Cs₂RbRhF₆ (#148) was studied in LDA, where its elastic Debye temperature equals 160.6 K.

Within N12, NaCd₂GaSe₂S₂ (#42) is found to have a hole mass (harmonic mean over directions) of 0.432 m_e.

Experiment gives TiAu2 (I4/mmm) a volume of 16.74 Å³/atom (diffraction). TiAu₂ (#139) was studied in PET-OMat-S (machine-learned potential), where its volume equals 17.1 Å³ per atom.

La3Fe2Au2 (C2/m) was studied in HSE06 (remark: doubtful: a missing or small moment may come from starting with too little spin, or none), where its formation energy equals 0.05 eV per atom.

WPt2Cu (Pmmm) was studied in PET-OMat-S (machine-learned potential), where its volume equals 14.7 Å³ per atom.

CoInSi (P21/m) was studied in vdW-DF3-opt2, where its density of states within about 0.2 eV of the Fermi level equals 0.531 states/eV per atom.

Within LDA, Ti2NbSb (Ama2) (remark: doubtful: it includes the strain energy of another functional's geometry) is found to have a formation energy of -0.39 eV per atom.

Within r2SCAN, V₅Al (#65) (remark: without LO-TO splitting) is found to have a highest zone-center phonon frequency of 394 cm⁻¹.

When NaAlSe2 (C2/c) is measured, the volume is 24.88 Å³/atom (diffraction). NaAlSe2 (I-42d) was studied in PET-MAD-S 1.6 (machine-learned potential), where its volume equals 26.2 Å³ per atom.

TaW7 (P4/mmm) was studied in GFN1-xTB (tight binding), where its shear modulus (Hill average) equals 156.1 GPa, its Young's modulus (Hill average) equals 403.1 GPa, its elastic constant C11 equals 562.7 GPa, its elastic constant C12 equals 151.4 GPa, its elastic constant C13 equals 251.9 GPa and its elastic constant C33 equals 462.3 GPa.

Rh₂CdGa₃ (#69) was studied in HSE06, where its calculated band gap equals 0.00 eV.

NbW (Fd-3m) (-3% uniaxial strain along [001], other dimensions held) was studied in PBEsol (remark: without LO-TO splitting), where its highest zone-center phonon frequency equals 266 cm⁻¹.

Within r2SCAN, Rh₂Al₂Sn (#164) (keeping the Rh₂In₂Sn lattice) is found to have a lowest optical phonon at the zone centre (negative if imaginary) of 101.0 cm⁻¹.

Within PET-OMAD-S (machine-learned potential), ordered MgTe₀.₇₅Se₀.₂₅ (#38) is found to have a formation energy of -0.88 eV per atom.

Within r2SCAN, PbSnSeTe (#166) is found to have a volume of 30.9 Å³ per atom.

Pb₂SSe₂Te (#156) was studied in r2SCAN+rVV10, where its density equals 6.484 g/cm³, its mean distance to the nearest neighbour equals 2.773 Å, its lattice constant a equals 4.387 Å, its lattice constant c equals 11.25 Å and its mean distance from the Pb site to its first shell of neighbours equals 3.031 Å.

LaIrNi (#187) was studied in GAM, where its volume equals 21.1 Å³ per atom.

Within HSE06, Ba₂CuAuO₄ (#12) is found to have a calculated band gap of 2.64 eV.

Au₂Ni₃AgIn₂ (#21) was studied in SevenNet-0 (machine-learned potential), where its transverse speed of sound in a polycrystal equals 1.171 km/s and its elastic Debye temperature equals 157.4 K.

Y₂CuZnAs₂O₂ (#115) (+2.4% isotropic strain within the (110) plane) was studied in PBEsol (remark: without LO-TO splitting), where its highest zone-center phonon frequency equals 543 cm⁻¹.

Within GW (G₀W₀@HSE06), SnGeSTe (#160) (+1.6% isotropic strain within the (0001) plane) (remark: doubtful: the gap is so narrow that the bands may be crossed or inverted) is found to have a calculated smallest direct gap of 0.110 eV.

Within PBEsol, PtFe₃ (#166) is found to have a lowest optical phonon at the zone centre (negative if imaginary) of 83.44 cm⁻¹.

Mg₂YAu₂ (#139) was studied in PBEsol, where its lowest optical phonon at the zone centre (negative if imaginary) equals 66.45 cm⁻¹.

Sc₂BAlN₄ (#156) was studied in HSE06, where its density equals 3.388 g/cm³, its mean distance to the nearest neighbour equals 1.831 Å, its lattice constant a equals 3.205 Å, its lattice constant c equals 10.12 Å and its mean distance from the B site to its 4 nearest neighbours equals 1.800 Å.

CaSb₂S₃O (#8) was studied in SevenNet-l3i5 (machine-learned potential), where its volume equals 25.3 Å³ per atom.

Within HSE06, PbGe₃Si₂N₈ (#166) is found to have a calculated smallest direct gap of 1.877 eV.

Within r2SCAN, sodium metagallate (#166) is found to have a calculated band gap of 4.04 eV.

HfTiSi (#139) was studied in MACE-MPA-0 (machine-learned potential), where its volume equals 17.2 Å³ per atom.

Within PET-OMAD-S (machine-learned potential), Hf2N2S (P-3m1) is found to have an elastic constant C44 of 94.79 GPa, a Poisson's ratio (Hill average) of 0.287, a longitudinal speed of sound in a polycrystal of 5.372 km/s, a transverse speed of sound in a polycrystal of 2.938 km/s and an elastic Debye temperature of 405.6 K.

LaFe₂C₂ (#139) ((001) biaxial strain, ε_∥ = +4.5%, ε_⊥ = 0) was studied in MACE-MPA-0 (machine-learned potential) (remark: without LO-TO splitting), where its highest zone-center phonon frequency equals 539 cm⁻¹.

Experimentally, Mg2GeO4 (spinel, Fd-3m) has a shear modulus of 110 GPa (single crystal, 298 K). magnesium orthogermanate (#70) was studied in PBEsol, where its hole mass (harmonic mean over directions) equals 1.460 m_e, its shear modulus (Hill average) equals 53.76 GPa, its Young's modulus (Hill average) equals 140.0 GPa, its energy relative to the Fd-3m structure equals 113.0 meV/atom and its Poisson's ratio (Hill average) equals 0.302.

Within HSE06, Ag₂ZrF₆ (#162) (remark: without LO-TO splitting) is found to have a highest zone-center phonon frequency of 581 cm⁻¹.